Computed values

Compound & Space group & Method & Remark & Bulk over shear modulus & Longitudinal sound speed [km/s] & Transverse sound speed [km/s] & Mean sound speed [km/s] & Debye temperature [K] & Minimum lattice thermal conductivity [W/(m K)] & measured \\
\hline
Ti2TaTe6 & C2/m & r2SCAN+rVV10 & metallic, and in good metals electrons carry most of the heat & 1.43 & 2.96 & 1.78 & 1.97 & 194 & 0.40 & - \\
Bi$_{3}$Sb & #160 & r2SCAN+rVV10 & metallic, and in good metals electrons carry most of the heat & 1.92 & 2.59 & 1.44 & 1.60 & 147 & 0.29 & - \\
BaPtGa$_{2}$ & #63 & DFT (r2SCAN) & metallic, and in good metals electrons carry most of the heat & 2.59 & 3.41 & 1.72 & 1.93 & 200 & 0.46 & - \\
Y$_{4}$GaPSe$_{2}$ & #10 & DFT (r2SCAN) & metallic, and in good metals electrons carry most of the heat & 1.55 & 5.12 & 3.02 & 3.34 & 343 & 0.74 & - \\
ZrTiCuAu & #99 & DFT (r2SCAN) & metallic, and in good metals electrons carry most of the heat & 2.27 & 4.67 & 2.46 & 2.75 & 318 & 0.80 & - \\
Ti4Ge2CN & P-3m1 & DFT (r2SCAN) & metallic, and in good metals electrons carry most of the heat & 1.59 & 7.46 & 4.37 & 4.84 & 613 & 1.6 & - \\
Y$_{2}$IrAg & #225 & DFT (r2SCAN) & metallic, and in good metals electrons carry most of the heat & 3.07 & 4.04 & 1.93 & 2.17 & 232 & 0.57 & - \\
Al2SbSe4 & P4/nnc & r2SCAN+rVV10 & - & 1.20 & 3.59 & 2.25 & 2.48 & 248 & 0.51 & - \\
ZnInGaTe$_{2}$S$_{2}$ & #5 & r2SCAN+rVV10 & - & 1.87 & 3.73 & 2.09 & 2.32 & 230 & 0.49 & - \\
C$_{11}$H$_{12}$N$_{2}$OS & #2 & r2SCAN+rVV10 & - & 2.00 & 3.78 & 2.07 & 2.31 & 330 & 1.0 & - \\
In$_{3}$AsP$_{2}$ & #9 & r2SCAN+rVV10 & - & 2.09 & 4.66 & 2.52 & 2.81 & 281 & 0.61 & - \\
MoPtSi & #62 & DFT (r2SCAN) & metallic, and in good metals electrons carry most of the heat & 2.55 & 5.56 & 2.82 & 3.16 & 387 & 1.1 & - \\
TaSe$_{4}$ & #124 & DFT (r2SCAN) & metallic, and in good metals electrons carry most of the heat & 1.42 & 3.85 & 2.32 & 2.57 & 269 & 0.59 & - \\
PtSn$_{4}$ & #68 & DFT (r2SCAN) & metallic, and in good metals electrons carry most of the heat & 1.94 & 3.59 & 1.98 & 2.21 & 228 & 0.51 & Debye temperature 210 K (orthorhombic PtSn4-type, single crystal, calorimetric, specific heat) \\
Mg$_{2}$Ag$_{4}$Zn & #65 & DFT (r2SCAN) & metallic, and in good metals electrons carry most of the heat & 2.73 & 3.99 & 1.98 & 2.22 & 250 & 0.63 & - \\
Ca$_{2}$Zn$_{3}$Ga$_{4}$Sn & #115 & DFT (r2SCAN) & metallic, and in good metals electrons carry most of the heat & 1.67 & 4.44 & 2.56 & 2.84 & 312 & 0.72 & - \\
LaYMg$_{6}$ & #166 & DFT (r2SCAN) & metallic, and in good metals electrons carry most of the heat & 1.41 & 5.06 & 3.05 & 3.38 & 342 & 0.72 & - \\
La3Ir7Ge2 & R-3m & DFT (r2SCAN) & metallic, and in good metals electrons carry most of the heat & 2.42 & 4.49 & 2.32 & 2.59 & 292 & 0.73 & - \\
Ba$_{3}$Mg$_{4}$Sn$_{4}$ & #71 & DFT (r2SCAN) & metallic, and in good metals electrons carry most of the heat & 1.25 & 4.05 & 2.52 & 2.78 & 264 & 0.52 & - \\
Ca8NiAu2 & C2/m & DFT (r2SCAN) & metallic, and in good metals electrons carry most of the heat & 3.09 & 3.43 & 1.63 & 1.83 & 169 & 0.36 & - \\
MnIrP & #62 & DFT (r2SCAN) & metallic, and in good metals electrons carry most of the heat & 2.90 & 4.66 & 2.27 & 2.55 & 317 & 0.89 & - \\
Ba3Sr2CaS6 & C2/m & r2SCAN+rVV10 & - & 1.65 & 4.86 & 2.81 & 3.12 & 302 & 0.62 & - \\
Ti$_{4}$NbNi$_{5}$Sn$_{5}$ & #160 & DFT (r2SCAN) & metallic, and in good metals electrons carry most of the heat & 1.85 & 5.68 & 3.18 & 3.54 & 408 & 1.0 & - \\
Heusler Rh$_{2}$MnPb & - & DFT (r2SCAN) & metallic, and in good metals electrons carry most of the heat & 3.26 & 4.42 & 2.06 & 2.32 & 274 & 0.75 & - \\